Simulation summary

When Ba2ZrHfO6 [P4/mmm] is calculated with PBE, the density is 7.082 g/cm³, the mean distance to the nearest neighbour is 2.278 Å, the lattice constant a is 4.218 Å, the lattice constant c is 8.439 Å and the mean distance from the Ba site to its 12 nearest neighbours is 2.983 Å.
When silicon(IV) oxide [Pna2$_{1}$, orthorhombic] ((001) plane strained biaxially by +3%, remaining dimensions unchanged) is calculated with HSE06@PBE, the theoretical band gap is 7.21 eV. As measured, unstrained SiO2 (phase not stated) has a band gap of 9.0 eV (indirect).
When TaVN [P3m1] is calculated with PBE, the formation energy is -0.85 eV/atom.
When SnSi$_{3}$C$_{2}$Ge$_{2}$ [Cm, monoclinic] ((001) plane strained biaxially by -0.5%) is calculated with r2SCAN, the longest distance from Si to its first shell of neighbours is 2.102 Å and the strain normal to the (001) plane is 0.317 %.
When Ba$_{2}$Zr$_{2}$SSe$_{5}$ [Amm2, orthorhombic] is calculated with PBE, the theoretical band gap is 0.00 eV.
We ran PET-MAD-S 1.6 (machine-learned potential) on B19′ NiTi ((010) plane strained biaxially by -3%) and found that its volume is 13.3 Å³/atom. In experiments on unstrained NiTi (P21/m), the volume is 13.68 Å³/atom (diffraction).
When HfSiO4 [Cmmm] (on the lattice of TiSiO4) is calculated with PBEsol, the theoretical smallest direct gap is 1.652 eV.
When Ba2ZrSnO6 [Fm-3m] is calculated with MACE-MPA-0 (machine-learned potential), the longitudinal speed of sound in a polycrystal is 6.263 km/s, the transverse speed of sound in a polycrystal is 3.605 km/s and the elastic Debye temperature is 483.3 K.
We ran r2SCAN+rVV10 on Al$_{2}$TaVO$_{8}$ [P2, monoclinic] (remark: doubtful: it includes the strain energy of another functional's geometry) and found that its formation energy is -3.08 eV/atom.
When MnNiCl$_{4}$ [Cmmm, orthorhombic] (under +0.75% shear between [001] and [010]) is calculated with PW91, the largest spin moment on one atom is 4.189 μB, the energy relative to the unstrained cell is 0.096 meV/atom and the shear stress is 0.201 GPa.
We ran PBEsol on paraelectric LiNbO3 [R-3c] (at 6 GPa) and found that its change in volume is -3.548 %.
When rutile tin(IV) oxide [P4$_{2}$/mnm, tetragonal] ((110) plane strained biaxially by +2%, remaining dimensions unchanged) is calculated with rigid-ion Morse (force field), the lowest optical phonon at the zone centre (negative if imaginary) is 165.2 cm⁻¹.
When W$_{2}$MoN$_{3}$ [R3, rhombohedral] ((0001) plane strained biaxially by +1.6%, remaining dimensions unchanged) is calculated with PBE, the theoretical band gap is 0.00 eV.
When a sheet of VS2 is calculated with LDA, the work function is 5.67 eV.
When B1 indium mononitride (uniaxial strain ε = +1.6% along [001]) is calculated with rSCAN, the energy relative to the unstrained cell is 0.899 meV/atom and the uniaxial stress, positive in tension is 2.663 GPa.
When LiCO2 [P21/c] is calculated with PBEsol, the formation energy is -1.67 eV/atom. Experiment gives it a formation enthalpy of -1375 kJ/mol for Li2C2O4 (powder, 298.15 K, solution calorimetry).
When CsCl-type LaHg [Pm$\bar{3}$m, cubic] is calculated with PBEsol, the density is 9.900 g/cm³, the mean distance to the nearest neighbour is 3.332 Å, the lattice constant a is 3.847 Å and the mean distance from the Hg site to its 8 nearest neighbours is 3.332 Å. In experiments on it, a = 3.837 Å (diffraction).
We ran PBE on TiWO5 [Pmma] and found that its volume is 12.1 Å³/atom.
We ran LDA on VSeTe [P3m1] (on the lattice of NbSeTe) and found that its net magnetic moment is 0.25 μB/atom.
We ran GW (G0W0@PBE) on SnGeO$_{4}$ [Cmmm, orthorhombic] and found that its theoretical smallest direct gap is 2.092 eV.
We ran PBEsol on Hf$_{5}$S$_{2}$Se$_{8}$ [P$\bar{3}$m1, trigonal] ((0001) plane strained biaxially by +3%, remaining dimensions unchanged) and found that its theoretical smallest direct gap is 1.119 eV.
We ran PBE+D3 on Sb$_{2}$Se$_{2}$Te [R$\bar{3}$m, rhombohedral] and found that its volume is 29.0 Å³/atom. In experiments on Sb2Se2Te (R3m), the volume is 28.79 Å³/atom (diffraction).
We ran PBE on Al2GaP2As [P3m1] (+2% uniaxial strain along [11-20], other dimensions held) and found that its energy relative to the unstrained cell is 3.721 meV/atom and its uniaxial stress, positive in tension is 2.767 GPa.
We ran HSE06@PBE on Cs$_{2}$IBr [P4/mmm, tetragonal] and found that its theoretical band gap is 4.56 eV.